Simulation summary

At the r2SCAN meta-GGA level, zirconium diarsenide [No. 62] shows a bulk modulus B0 of 117 GPa. Measurements on TmPO4 (I41/amd) find a bulk modulus of 144 GPa (zircon, 300 K, high-pressure XRD). At the r2SCAN meta-GGA level, zircon-type thulium orthophosphate shows a bulk modulus B0 of 164 GPa. According to r2SCAN meta-GGA, K2Pt4As2P [I-4m2] has a bulk modulus B0 of 106 GPa. At the r2SCAN meta-GGA level, Bi8CoSi7O28 [No. 1] shows a bulk modulus B0 of 69 GPa.